Calculated properties

When Pd substituting for Ag in Au5Ag (space group Cmmm) (1 in 6) is calculated with r2SCAN, the unit-cell edge length a is 4.150 angstrom, the lattice constant b is 12.48 angstrom, the c-axis lattice parameter is 4.034 angstrom, the average distance from the dopant site to its 12 nearest neighbors is 2.890 angstrom and the relative change in volume per atom is -0.339 %.

We ran r2SCAN on zirconium vanadate (space group Pa-3, No. 205) and found that its unit-cell edge length a is 8.927 angstrom. In the lab, ZrV2O7 (Pa-3) shows a = 8.752 Å (cubic, ceramic, 298 K, X-ray diffraction).

We ran r2SCAN on Ca3Rh8In (space group R3m, No. 160) and found that its unit-cell edge length a is 5.267 angstrom and its c-axis lattice parameter is 25.81 angstrom.

When a substitutional tantalum impurity at the titanium site in Ti2NbSn (space group P4/mmm, No. 123) (1 out of 16) is calculated with r2SCAN, the unit-cell edge length a is 4.437 angstrom, the c-axis lattice parameter is 3.638 angstrom, the average distance from the dopant site to its 12 nearest neighbors is 2.963 angstrom and the relative change in volume per atom is 0.268 %.

When platinum(II) sulfate (space group Cmcm, No. 63) is calculated with HSE06, the unit-cell edge length a is 6.405 angstrom, the lattice constant b is 6.913 angstrom, the c-axis lattice parameter is 6.253 angstrom, the mass per unit volume is 6.985 g cm⁻³, the mean nearest-neighbour (NN) spacing is 1.752 angstrom and the mean S–neighbor distance (2 nearest neighbors) is 1.498 angstrom.

We ran r2SCAN on a substitutional cadmium impurity at the thallium site (site 1 of 2) in RbLaTl2I6 (space group R3, No. 146) (1 out of 6) and found that its unit-cell edge length a is 8.654 angstrom, its c-axis lattice parameter is 23.14 angstrom, its average distance from the dopant site to its 6 nearest neighbors is 3.316 angstrom and its relative change in volume per atom is -1.794 %.

We ran r2SCAN on a substitutional magnesium impurity at the calcium site (site 1 of 2) in NaCa2AgBr6 (space group R3, No. 146) (1 out of 6) and found that its unit-cell edge length a is 7.228 angstrom, its c-axis lattice parameter is 19.72 angstrom, its average distance from the dopant site to its 6 nearest neighbors is 2.709 angstrom and its relative change in volume per atom is -2.262 %.

We ran r2SCAN on TiCu3 (space group Pmmn) and found that its unit-cell edge length a is 4.270 angstrom, its lattice constant b is 5.387 angstrom, its c-axis lattice parameter is 4.382 angstrom, its mass per unit volume is 7.858 g cm⁻³, its mean nearest-neighbour (NN) spacing is 2.517 angstrom and its shortest interatomic distance is 2.504 angstrom.

We ran r2SCAN on a substitutional yttrium impurity at the niobium site (6-fold site) in Nb3B2 (space group P4/mbm, No. 127) (1 out of 18) and found that its unit-cell edge length a is 6.244 angstrom, its c-axis lattice parameter is 3.320 angstrom, its average distance from the dopant site to its 6 nearest neighbors is 2.576 angstrom and its relative change in volume per atom is 1.954 %.

When SnSiGe2 (space group P1) is calculated with r2SCAN, the unit-cell edge length a is 4.116 angstrom, the lattice constant b is 7.153 angstrom and the c-axis lattice parameter is 13.65 angstrom.

We ran HSE06 on Se substituting for O in ferroelectric LiTaO3 (space group R3c) (1 in 24) and found that its unit-cell edge length a is 5.222 angstrom, its c-axis lattice parameter is 13.98 angstrom, its average distance from the dopant site to its 4 nearest neighbors is 2.438 angstrom and its relative change in volume per atom is 5.015 %.

When FrRb2Ag3As2 (space group R-3m, No. 166) is calculated with r2SCAN, the unit-cell edge length a is 6.268 angstrom and the c-axis lattice parameter is 22.05 angstrom.

We ran PBEsol on a substitutional molybdenum impurity at the iron site (next to 4 Fe, 3 Ni and 5 Pt) in Fe5Pt4Ni4 (space group P-1, No. 2) (1 out of 10) (remark: doubtful) and found that its unit-cell edge length a is 3.653 angstrom, its lattice constant b is 6.904 angstrom, its c-axis lattice parameter is 6.913 angstrom, its average distance from the dopant site to its 12 nearest neighbors is 2.627 angstrom and its relative change in volume per atom is 0.579 %.

We ran r2SCAN on a substitutional magnesium impurity at the aluminum site (site 3 of 3) in In2Ga2Al3N7 (space group Cm, No. 8) (1 out of 6) and found that its unit-cell edge length a is 23.24 angstrom, its lattice constant b is 3.235 angstrom, its c-axis lattice parameter is 4.641 angstrom, its average distance from the dopant site to its 4 nearest neighbors is 2.077 angstrom and its relative change in volume per atom is 1.642 %.

When strontium metaniobate (space group P21/c, No. 14) is calculated with HSE06, the unit-cell edge length a is 7.731 angstrom, the lattice constant b is 5.597 angstrom, the c-axis lattice parameter is 10.99 angstrom and the ∠(a, c) of the conventional cell is 90.34 deg. When SrNb2O6 (P21/c) is measured, a = 7.722, b = 5.594, c = 10.983 Å (295 K, powder XRD, on the paper's own axes).

We ran r2SCAN on MgNi (space group P63/mmc, No. 194) and found that its unit-cell edge length a is 4.994 angstrom, its c-axis lattice parameter is 7.923 angstrom, its mass per unit volume is 4.833 g cm⁻³, its mean nearest-neighbour (NN) spacing is 2.539 angstrom and its shortest interatomic distance is 2.358 angstrom.

When a substitutional cobalt impurity at the sulfur site in gallium(II) sulfide (space group R-3m, No. 166) (1 out of 14) is calculated with r²SCAN+rVV10, the unit-cell edge length a is 3.577 angstrom, the c-axis lattice parameter is 22.17 angstrom, the average distance from the dopant site to its 3 nearest neighbors is 2.465 angstrom and the relative change in volume per atom is -5.264 %.

When a substitutional silicon impurity at the phosphorus site (site 2 of 2) in P2WO8 (space group C2/m, No. 12) (1 out of 8) is calculated with r²SCAN+rVV10, the unit-cell edge length a is 15.26 angstrom, the lattice constant b is 5.163 angstrom, the c-axis lattice parameter is 6.973 angstrom, the average distance from the dopant site to its 4 nearest neighbors is 1.614 angstrom and the relative change in volume per atom is 0.669 %.

We ran r2SCAN on a substitutional silver impurity at the mercury site (next to 4 S) in HgZn3S3Se (space group P3m1, No. 156) (doped with 25% silver) and found that its unit-cell edge length a is 3.916 angstrom, its c-axis lattice parameter is 26.09 angstrom, its average distance from the dopant site to its 4 nearest neighbors is 2.467 angstrom and its relative change in volume per atom is -0.882 %.

When calcium nitride hydride (space group R-3m, No. 166) is calculated with r2SCAN, the unit-cell edge length a is 3.557 angstrom and the c-axis lattice parameter is 17.48 angstrom.

We ran r2SCAN on MgCdZn2O4 (space group I-4m2, No. 119) and found that its unit-cell edge length a is 4.427 angstrom and its c-axis lattice parameter is 8.656 angstrom.

When a substitutional ruthenium impurity at the rhodium site in YRh4Ge2 (space group P42/mnm, No. 136) (1 out of 16) is calculated with r2SCAN, the unit-cell edge length a is 7.652 angstrom, the c-axis lattice parameter is 3.856 angstrom, the average distance from the dopant site to its 9 nearest neighbors is 2.646 angstrom and the relative change in volume per atom is 0.021 %.

When Mn substituting for Ti (8-fold site) in Ti3MoRh2 (space group P4/mmm) (1 in 12) is calculated with PBEsol, the unit-cell edge length a is 3.085 angstrom, the c-axis lattice parameter is 9.210 angstrom, the average distance from the dopant site to its 8 nearest neighbors is 2.658 angstrom and the relative change in volume per atom is -0.683 %.

We ran PBEsol on TiRhP (space group P-62m, No. 189) and found that its unit-cell edge length a is 6.217 angstrom, its c-axis lattice parameter is 3.625 angstrom, its mass per unit volume is 7.461 g cm⁻³, its mean nearest-neighbour (NN) spacing is 2.419 angstrom and its shortest interatomic distance is 2.340 angstrom.

When La3Zn8In3 (space group C2/m, No. 12) is calculated with r2SCAN, the unit-cell edge length a is 14.31 angstrom, the lattice constant b is 9.766 angstrom and the c-axis lattice parameter is 4.491 angstrom.

We ran r2SCAN on Ga substituting for Al in Co2Cu2Al (space group R-3m) (1 in 7) (remark: doubtful: the cells may be in different spin or electronic states, so their differences needn't come from the stated change) and found that its unit-cell edge length a is 2.577 angstrom, its c-axis lattice parameter is 30.57 angstrom, its average distance from the dopant site to its 12 nearest neighbors is 2.542 angstrom and its relative change in volume per atom is 4.047 %.

When HfZrS2Te2 (space group C2/m, No. 12) is calculated with r²SCAN+D3(BJ) (remark: doubtful: a label or description may not fit the structure that was computed), the unit-cell edge length a is 6.564 angstrom.

When Ba8Pd3P (space group R-3m, No. 166) is calculated with r2SCAN, the unit-cell edge length a is 9.318 angstrom and the c-axis lattice parameter is 22.92 angstrom.

We ran r2SCAN on Sr substituting for Rb (6-fold site) in Rb3RhH6 (space group Fm-3m) (1 in 12) and found that its unit-cell edge length a is 8.649 angstrom, its average distance from the dopant site to its 6 nearest neighbors is 2.600 angstrom and its relative change in volume per atom is -1.597 %.

When a substitutional chlorine impurity at the bromine site in CsScMnBr6 (space group P312, No. 149) (doped with 5.56% chlorine) is calculated with HSE06, the unit-cell edge length a is 6.965 angstrom, the c-axis lattice parameter is 8.185 angstrom, the average distance from the dopant site to its 2 nearest neighbors is 2.530 angstrom and the relative change in volume per atom is -0.837 %.

We ran r2SCAN on a substitutional cadmium impurity at the silver site in BaSrPdAg (space group F-43m, No. 216) (1 out of 8) and found that its unit-cell edge length a is 7.796 angstrom, its average distance from the dopant site to its 8 nearest neighbors is 3.415 angstrom and its relative change in volume per atom is 0.573 %.

We ran r2SCAN on Br substituting for S (site 2 of 3) in Cu3SbS4 (space group Pmn21) (1 in 16) and found that its unit-cell edge length a is 7.538 angstrom, its lattice constant b is 6.549 angstrom, its c-axis lattice parameter is 6.390 angstrom and its relative change in volume per atom is 1.889 %.